Q: What does GGA-PBEsol give for KBiSe₂ (112̄0) [R3m] (slab thickness = 4.2 Å)?
A: The calculated smallest direct gap is 2.143 eV.
Experiment gives bulk KBiSe2 (alloy, Fm-3m) a band gap of 0.84 eV (diffuse reflectance).